DFT results

Hf4GaAsN2 in P-6m2 was studied in r²SCAN, where its density of states within about 0.4 eV of the Fermi level equals 0.285 states/eV per atom.
A Se-on-I substitution (SeI) (next to 1 Bi, 4 I, 4 O and 4 Y) in a sheet of YBiO$_2$I$_2$ (substituted fraction x = 1/8) was studied in PBEsol (remark: doubtful), where its work function equals 6.16 eV.
BaCu$_2$GaS$_4$ in I$\bar{4}$2m was studied in PET-OMAD-S (machine-learned potential) (remark: without LO-TO splitting), where its highest zone-center phonon frequency equals 363 cm-1.
Within HSE06, a P-on-S substitution (PS) in LiLuS$_2$ in R$\bar{3}$m (substituted fraction x = 1/14) (remark: doubtful: it includes the strain energy of another functional's geometry) is found to have a substitution energy of 3.39 eV.
YAlN$_2$ in Pna2$_1$ was studied in r²SCAN, where its volume equals 13.7 Å³/atom.
the Sc$_3$Ru$_2$Ni(110) surface in P4/mmm (6.7 Å thick) was studied in WC, where its work function equals 3.79 eV.
the Mg$_3$Ga(11$\bar{2}$0) surface in P$\bar{6}$m2 (7.9 Å thick) was studied in MACE-MPA-0 (machine-learned potential), where its surface energy equals 0.66 J/m2.
RbNaHg$_2$Br$_6$ in R$\bar{3}$ was studied in PBEsol+D3(BJ), where its computed widest gap near the Fermi level equals 2.158 eV and its computed gap between filled and empty levels equals 2.158 eV.
Within MACE-MPA-0 (machine-learned potential), the (010) surface of Sc5ZrN6 in C2/m (9.5 Å film) is found to have a surface energy of 2.46 J/m2.
Within r²SCAN, the (11-20) surface of AgCu4Al3 in P3m1 (6.8 Å film) is found to have a work function of 4.37 eV.
Within r2SCAN+D3(BJ), a Br-on-Se substitution (BrSe) (next to 3 Sn) in TaSn$_3$S$_4$Se$_4$ in P2/m (substituted fraction x = 1/8) is found to have a density of states within about 0.4 eV of the Fermi level of 0.268 states/eV per atom.
TaW$_2$ in P6$_3$/mmc was studied in PET-OMat-S (machine-learned potential), where its bulk modulus equals 235 GPa.
Within HSE06, the Y$_6$In$_3$O$_2$(101) surface in I4/mmm (4.6 Å thick) (remark: doubtful: it includes the strain energy of another functional's geometry) is found to have a surface energy of 0.95 J/m2.
Within LDA, the InAu$_2$Sb(11$\bar{2}$0) surface in P$\bar{6}$m2 (8.6 Å thick) is found to have a work function of 4.74 eV.
Within r²SCAN, the Sc$_3$MoN$_4$(110) surface in P2/c (7.9 Å thick) is found to have an electron affinity of 2.47 eV.
A neutral missing In atom (VIn) (next to 2 S and 2 Se) in CuIn$_5$S$_4$Se$_4$ in P$\bar{4}$2m (calculated in a cell of 28 atoms) was studied in LDA (remark: doubtful: the moment doesn't fit the electron count, so bands are partly filled on this k-mesh), where its net spin moment of the cell equals 2.291 μB and its largest spin moment on one atom equals 0.505 μB.
YNbN2O in Ima2 was studied in MACE-MPA-0+D3(BJ) (machine-learned potential), where its shear modulus (Hill average) equals 68.35 GPa, its Young's modulus (Hill average) equals 182.0 GPa, its highest zone-centre vibration of the computed cell equals 872.0 cm⁻¹, its Poisson's ratio (Hill average) equals 0.331, its longitudinal speed of sound in a polycrystal equals 6.754 km/s and its transverse speed of sound in a polycrystal equals 3.394 km/s.
Zr$_6$AlAs$_2$ in P$\bar{6}$2m was studied in LDA, where its density of states within about 0.4 eV of the Fermi level equals 0.591 states/eV per atom.
the Cd$_5$S$_3$SeTe(100) surface in Imm2 (8.5 Å thick) was studied in PBEsol, where its electron affinity equals 4.28 eV.
Zn substituting for Al in AuCu2AlS4 in I-42m (1 in 4) was studied in AM05, where its density of states within about 0.4 eV of the Fermi level equals 0.605 states/eV per atom.
Within r²SCAN, the D019 Co$_3$Pt(0001) surface (6.1 Å thick) (remark: doubtful) is found to have a density of states within about 0.2 eV of the Fermi level of 0.507 states/eV per atom and a spin polarisation near the Fermi level of -65.95 %.
Within r2SCAN+SOC, the PdF$_3$(10$\bar{1}$0) surface in P321 (15.6 Å thick) is found to have a work function of 8.10 eV.
Within r2SCAN+rVV10, a neutral W-on-Ta antisite (WTa) (site 2 of 2) in Ta$_2$WMoN$_4$ in P3m1 (calculated in a cell of 32 atoms) (remark: doubtful: the cells may differ in a second way, such as a distortion that only some of them made, so their differences needn't come from the stated change) is found to have a density of states within about 0.4 eV of the Fermi level of 0.277 states/eV per atom.
A neutral H interstitial in AgSbO3 in C2/m (30-atom cell) was studied in SCAN+rVV10, where its computed widest gap near the Fermi level equals 0.302 eV and its computed gap between filled and empty levels equals 0.000 eV. When undoped AgSbO3 (ilmenite, R-3) is measured, the band gap is 2.5 eV (ceramic, 300 K, spectroscopic ellipsometry).
HfZrN in P3m1 was studied in r²SCAN, where its volume equals 16.0 Å³/atom.
Within PBEsol, the Mn$_2$FeAl$_3$(101) surface in P4/mmm (8.1 Å thick) is found to have a surface energy of 2.42 J/m2.
Within r2SCAN+D3(BJ), a sheet of gamma-InSe in R3m (2 layers) is found to have an ionization energy of 5.91 eV.
An atomically thin sheet of InClBr$_2$ in C2 (layer count 1) was studied in r²SCAN, where its computed smallest direct gap equals 3.889 eV.
A Sn-on-Y substitution (SnY) in YB$_6$ in Pm$\bar{3}$m (substituted fraction x = 1/8) was studied in HSE06, where its density of states within about 0.4 eV of the Fermi level equals 0.111 states/eV per atom.
Within r²SCAN, the Ag$_2$CuSn(100) surface in Pmmn (4.6 Å thick) is found to have a mean distance to the nearest neighbour of 2.780 Å, a distance between the film's outermost nuclei of 2.677 Å and a shortest distance between two atoms of 2.769 Å.
Within r²SCAN, Mn$_2$Co$_8$AlIn$_5$ in P2/m is found to have a density of states within about 0.4 eV of the Fermi level of 0.861 states/eV per atom, a spin polarisation near the Fermi level of -43.09 %, a largest spin moment on one atom of 3.642 μB and an energy of mixing from MnCo4In3 and MnCo4Al3 in the R-3m structure of 26.91 meV/atom.
Ni$_2$AuIn$_4$ in R$\bar{3}$m was studied in PBEsol, where its lowest optical phonon at the zone centre (negative if imaginary) equals 74.89 cm⁻¹.